## BaAlBO3F2 (P-62c, No. 190), arsenic dopant on an oxygen site (As_O), 1 in 18
DFT-HSE06 results
computed widest gap in the density of states around EF: 2.794 eV
computed HOMO-LUMO gap: 2.287 eV
total spin moment ms of the cell: 1 μB
largest single-site spin moment (m_max): 0.257 μB
measured: undoped BaAlBO3F2 (P-62c): optical gap 7.52 eV (UV absorption edge)

## rutile SnO2 (P42/mnm, No. 136), palladium dopant on a tin site (Pd_Sn), 6.25% Pd
DFT-HSE06 results
computed widest gap in the density of states around EF: 3.175 eV
computed HOMO-LUMO gap: 3.175 eV
measured: undoped SnO2 (P42/mnm): band gap 3.6 eV (bulk)

## ICl (Cm), S substituting for Cl (2-fold site), 1 in 16
r2SCAN+D3(BJ) results
computed widest gap in the density of states around EF: 1.524 eV
computed HOMO-LUMO gap: 0.504 eV

## orthorhombic CaZrO3, arsenic dopant on an oxygen site (As_O) (4-fold site), 1 in 24
DFT-HSE06 results
computed widest gap in the density of states around EF: 1.966 eV
computed HOMO-LUMO gap: 1.686 eV
total spin moment ms of the cell: 1 μB
largest single-site spin moment (m_max): 0.361 μB

## Ge6S3SeTe2 (Pm)
HSEsol results
computed widest gap in the density of states around EF: 0.812 eV
computed HOMO-LUMO gap: 0.812 eV

## MgAl2O4 spinel (Fd-3m, No. 227)
r2SCAN+rVV10 results
computed widest gap in the density of states around EF: 6.183 eV
computed HOMO-LUMO gap: 6.183 eV

## zinc-blende BePo (F-43m)
DD-PBE0 results
computed widest gap in the density of states around EF: 2.202 eV
computed HOMO-LUMO gap: 2.202 eV

## In3Ga2N5 (Cm, No. 8), neutral indium vacancy (V_In) (site 1 of 3), 30-atom cell
DFT-HSE06 results
computed widest gap in the density of states around EF: 0.367 eV
computed HOMO-LUMO gap: 0.367 eV
total spin moment ms of the cell: 3 μB
largest single-site spin moment (m_max): 0.574 μB

## CrVO4-type AlPO4, germanium dopant on a phosphorus site (Ge_P), 1 in 8
DFT (LDA) results
computed widest gap in the density of states around EF: 4.718 eV
computed HOMO-LUMO gap: 0.000 eV
measured: undoped AlPO4 (phase not stated): optical gap 8.1 eV

## zinc-blende GaP (F-43m, No. 216), bismuth dopant on a phosphorus site (Bi_P), 6.25% Bi
DFT-HSE06 results
computed widest gap in the density of states around EF: 1.833 eV
computed HOMO-LUMO gap: 1.833 eV
measured: GaP (F-43m): band gap 2.3 eV (p-type)

## Sr2SeBr2, sulfur dopant on a bromine site (S_Br) in a sheet, 1 in 14
DFT-HSE06 results
remark: doubtful
computed widest gap in the density of states around EF: 2.911 eV
largest single-site spin moment (m_max): 0.754 μB

## In2Ga3As4Sb (Cm, No. 8)
DFT-HSE06 results
computed widest gap in the density of states around EF: 0.581 eV
computed HOMO-LUMO gap: 0.581 eV

## TiIrZnGa (F-43m, No. 216)
DFT-HSE06 results
computed widest gap in the density of states around EF: 0.697 eV
computed HOMO-LUMO gap: 0.697 eV

## MgB4 (Pnma, No. 62), fluorine dopant on a boron site (F_B) (4-fold site), 1 in 32
M08-HX results
computed widest gap in the density of states around EF: 2.462 eV
computed HOMO-LUMO gap: 2.462 eV

## MgAl2Se4 (I-4, No. 82), neutral magnesium vacancy (V_Mg), 35-atom cell
DFT-HSE06 results
computed widest gap in the density of states around EF: 2.851 eV
computed HOMO-LUMO gap: 0.000 eV
total spin moment ms of the cell: 2 μB
largest single-site spin moment (m_max): 0.273 μB

## Ge3Si3N8 (P-6, No. 174), neutral silicon self-interstitial (Si_i), 28-atom cell
DFT-PBEsol results
computed widest gap in the density of states around EF: 2.444 eV
computed HOMO-LUMO gap: 0.395 eV

## WSeTe (Pmmn, No. 59)
DFT-HSE06 results
computed widest gap in the density of states around EF: 1.307 eV
computed HOMO-LUMO gap: 1.307 eV

## CaInO2Cl (C2/m, No. 12), gallium dopant on an indium site (Ga_In), 1 in 6
DFT-r2SCAN results
computed widest gap in the density of states around EF: 3.528 eV
computed HOMO-LUMO gap: 3.528 eV

## K2As3 (Fmmm, No. 69)
M08-HX results
computed widest gap in the density of states around EF: 2.317 eV
computed HOMO-LUMO gap: 2.317 eV

## Al3PAs2 (I-4m2, No. 119), neutral hydrogen at an interstitial site (H_i), 30-atom cell
DD-RSH-CAM results
remark: doubtful: a hybrid seldom loses a moment, so this one has probably kept a false state from its start
computed widest gap in the density of states around EF: 1.493 eV
computed HOMO-LUMO gap: 0.000 eV
total spin moment ms of the cell: 0.000 μB
largest single-site spin moment (m_max): 0.000 μB

## Pb3Sn2Se4Te (Cm, No. 8)
DFT-HSE06 results
remark: doubtful: the cell's symmetry or starting geometry may have kept it from a lower structure
computed widest gap in the density of states around EF: 0.437 eV
computed HOMO-LUMO gap: 0.437 eV

## Ba2LaTaO6 (C2/m, No. 12)
vdW-DF3-opt1 results
computed widest gap in the density of states around EF: 3.617 eV
computed HOMO-LUMO gap: 3.617 eV

## RbInBiH (R3m, No. 160)
HISS results
computed widest gap in the density of states around EF: 0.617 eV
computed HOMO-LUMO gap: 0.617 eV

## cubic BaSnO3 (Pm-3m, No. 221), sulfur dopant on an oxygen site (S_O), 16.7% S
DFT-HSE06 results
computed widest gap in the density of states around EF: 1.265 eV
computed HOMO-LUMO gap: 1.265 eV
measured: undoped BaSnO3 (cubic perovskite, Pm-3m): band gap 2.95 eV (single crystal, optical transmission)

## MgV2O5 (Cmcm, No. 63)
DD-r2SCANH results
computed widest gap in the density of states around EF: 4.161 eV
computed HOMO-LUMO gap: 4.161 eV
largest single-site spin moment (m_max): 0.803 μB

## Mg2Cd3S3Te2 (Cm, No. 8), bismuth dopant on a sulfur site (Bi_S) (site 2 of 3), 1 in 9
DFT-HSE06 results
computed widest gap in the density of states around EF: 1.121 eV
computed HOMO-LUMO gap: 0.000 eV

## BaCaGe (Pnma), Mg substituting for Ca, 1 in 8
evGW@r2SCAN results
computed widest gap in the density of states around EF: 0.563 eV
computed HOMO-LUMO gap: 0.563 eV

## kesterite Cu2ZnGeS4, cadmium dopant on a germanium site (Cd_Ge), 1 in 4
DFT-r2SCAN results
remark: doubtful: the moment doesn't fit the electron count, so bands are partly filled on this k-mesh
computed widest gap in the density of states around EF: 0.855 eV
computed HOMO-LUMO gap: 0.000 eV
measured: undoped Cu2ZnGeS4 (kesterite, I-4): optical gap 1.85 eV (powder, 298 K, direct-transition Tauc plot, synthesized with 5% sulfur excess, diffuse reflectance)

## ScInO3 (R3, No. 146), neutral indium vacancy (V_In) (site 2 of 2), 40-atom cell
AM05 results
computed widest gap in the density of states around EF: 2.837 eV
computed HOMO-LUMO gap: 0.152 eV

## BaSn3O4 (P-62c, No. 190), gold dopant on a tin site (Au_Sn), 1 in 12
DFT-HSE06 results
computed widest gap in the density of states around EF: 2.381 eV
computed HOMO-LUMO gap: 0.000 eV

## InGa3N4 (R3m, No. 160)
RS-DDH results
computed widest gap in the density of states around EF: 1.653 eV
computed HOMO-LUMO gap: 1.653 eV
measured: In0.25Ga0.75N (alloy, wurtzite, P63mc): band gap 2.71 eV (film, spectroscopic ellipsometry)

## SrGa2Te4 (Cccm, No. 66), neutral strontium vacancy (V_Sr), 28-atom cell
DFT-r2SCAN results
computed widest gap in the density of states around EF: 0.663 eV
computed HOMO-LUMO gap: 0.000 eV
measured: undoped SrGa2Te4 (I4/mcm): band gap 0.93 eV (powder, 295 K, diffuse reflectance)